DFT results

r²SCAN+U predicts that Mg1 Nd2 Ni1 O6 [#14] has a formation energy of -2.8 eV/atom.

HSE06 gives Mn2 O4 Si1 [#122] a calculated least direct gap of 4.20 eV.

r²SCAN+rVV10 predicts that Cd4 Y1 [#87] has a magnetic moment of 0.0 μB/atom.

r2SCAN predicts that the (110) surface plane of O1 Sc1 Ti1 [#129] has a work function of 2.9 eV.

AMSET without the carriers' screening of phonons (r²SCAN's bands fitted to HSE06's, with spin-orbit coupling) predicts that Cu2 In2 Mg1 S5 [#8] has a share of polar phonons in the pure crystal's scattering of holes at 600 K of 93 %, a ratio of the best axis's peak power factor with holes at 600 K by AMSET to the worst axis's at that doping of 25.5, a peak power factor with holes at 600 K by AMSET along the best axis of 14.2 μW/(cm K²), a conductivity with 10¹⁹ holes per cm³ at 600 K by AMSET of 15 S/cm and a mobility with 10¹⁹ holes per cm³ at 600 K by AMSET of 10 cm²/(V s).

r2SCAN gives Li2ThN2 [P-3m1] a volume of 13 Å³/atom. Experiment gives Li2ThN2 (P-3) a volume of 13.11 Å³/atom (diffraction).

Boltzmann equation in r²SCAN predicts that Al2 Ga1 N3 [#36] (temperature: 300) has a mean lattice thermal conductivity at 300 K by the Boltzmann equation in r2SCAN of 111.29 W/(m K), a lattice thermal conductivity in its worst direction at 300 K by the Boltzmann equation in r2SCAN of 105.69 W/(m K), a ratio of the best direction's lattice thermal conductivity to the worst's at 300 K by the Boltzmann equation in r2SCAN of 1.10, a mean width of the phonons, as a share of their frequency, at 300 K by the Boltzmann equation in r2SCAN of 0.28 % and a share of the lattice thermal conductivity that is tunnelling between modes at 300 K by the Boltzmann equation in r2SCAN of 0.18 %.

r2SCAN gives the (311) surface plane of face-centered cubic La a surface energy of 0.8 J/m2.

Boltzmann equation in PET-MAD, on a structure that the potential relaxed and DFT didn't predicts that Mg3TeO6 [R-3] (temperature: 300) has a share of the lattice thermal conductivity that is tunnelling between modes at 300 K by the Boltzmann equation in a learned potential of 7.72 %, a share of the heat-carrying phonons' scattering that is by four-phonon collisions at 300 K by the Boltzmann equation in a learned potential of 5.0 %, a free path beyond which half of the heat is carried at 300 K by the Boltzmann equation in a learned potential of 37.3 nm, a lattice thermal conductivity along a at 300 K by the Boltzmann equation in a learned potential of 8.21 W/(m K), a lattice thermal conductivity along b at 300 K by the Boltzmann equation in a learned potential of 8.21 W/(m K) and a lattice thermal conductivity along c at 300 K by the Boltzmann equation in a learned potential of 7.26 W/(m K).

r²SCAN+rVV10 predicts that As1 Bi3 Te6 [#160] has a density of 7.30 g/cm³, an energy above competing phases of 22 meV/atom and a cohesive energy of 2.73 eV/atom.

G₀W₀@r²SCAN (with r²SCAN's spin-orbit coupling added) gives Mg3 Nb2 O8 [#64] a calculated least direct gap by G0W0 with spin-orbit coupling of 7.29 eV and a calculated excess of the least direct gap over the band gap by G0W0 with spin-orbit coupling of 0.06 eV.

r²SCAN+U predicts that monoclinic Gd2MoO6 has a calculated Kane energy of the transition across the least direct gap of 0.00 eV, a calculated height of the onset of absorption above the band gap of 0.48 eV, a birefringence at 589 nm of 0.133 and a refractive index at 589 nm of 2.37.